Simulation summary

Formula	Space group	System	Theory	Result	experiment
Sr2MgIn2N4	C2/m	-	r2SCAN	atomic volume 16.5 Å3/atom	-
MgPdV2O6	P1	-	r2SCAN	maximum atomic magnetic moment μ_max 0.70 Bohr magnetons; μ0M 0.00 T; E(lowest non-FM order) − E(FM) -4 meV per magnetic atom	-
Fe18Cd5O32	R3m	-	r²SCAN+U	bulk modulus B0 166 GPa	-
ZnLaSiSb	Imm2	-	r²SCAN+rVV10	atomic volume 23.5 Å3/atom	-
Au4O5Te(1 1 2) surface	I-4m2	-	r2SCAN	work function Φ 6.06 eV	-
AgNaXeO2	P-1	-	r2SCAN	mass per unit volume 4.11 g/cm3; energy relative to competing phases 58 meV/atom; energy of cohesion 2.53 eV per atom	-
AlCrV7Hf3	P3m1	-	r2SCAN	E_f 0.00 eV per atom	-
MoLiO2(0 0 1) surface	I41/amd	-	r²SCAN+U	surface energy per unit area 1.26 J/m2	-
Li3Te2	P-1	-	r2SCAN	computed smallest direct gap 1.85 eV	-
Mg3PN	R-3c	-	diffusion Monte Carlo on cohesion (with LDA's fixed nodes)	atomisation energy per atom calculated with diffusion QMC 3.44 eV per atom	-
beta-CoSO4	-	-	r²SCANh	computed smallest direct gap 3.84 eV; mass per unit volume 3.79 g/cm3	density = 3.71 g/cm³ (H0_9 type)
Hf3GaN5	Cmcm	-	r2SCAN	E_f -1.46 eV per atom	-
Sn2NbTi	P63/mmc	-	r2SCAN	atomic volume 20.1 Å3/atom	-
Mo3IrTe5	P-1	-	r²SCAN+rVV10	mass per unit volume 8.32 g/cm3; energy relative to competing phases 64 meV/atom; energy of cohesion 4.49 eV per atom; total DOS at the Fermi energy 0.28 per eV per atom	-
Ti2ZrCu4O8	P2/m	-	r2SCAN	bulk modulus B0 122 GPa	-
TiAl2O5	Pnna	-	r2SCAN	mass per unit volume 4.08 g/cm3; energy of cohesion 6.46 eV per atom	TiAl2O5 (tielite (pseudobrookite type), Cmcm): density = 3.73 g/cm³
α-In2Se3	R3m	-	r²SCAN+rVV10	E_f -0.65 eV per atom	formation enthalpy = -275.8 kJ/mol (recommended value from an assessment of experiments)
Be2ZnSi3N6	C2	-	AFQMC on the volume (with the RPA's size correction)	bulk modulus K calculated with AFQMC 224 GPa; V_AFQMC 9.01 Å3/atom; volume correction ΔV/V from AFQMC 0.6 %	-
PtCa2GeP4	P2/c	-	r2SCAN	E_f -0.88 eV per atom	-
Mn2TeCl2	I-4m2	-	r²SCAN+rVV10	E_f -1.13 eV per atom	-
CrNb3Sb8	Pm	-	r2SCAN	E_f -0.20 eV per atom	-
SnCa2	P4/nmm	-	G0W0@HSE06 with spin-orbit coupling	E_inv (G0W0, negative for inverted bands) 0.82 eV; class margin from G₀W₀ quasiparticle energies 0.82 eV	-
Sr3YSb3	P21/m	no spin	r2SCAN	atomic volume 37.7 Å3/atom	-
Ta4Pb5O15	P-3m1	-	r²SCANh	computed band-gap energy 3.96 eV	-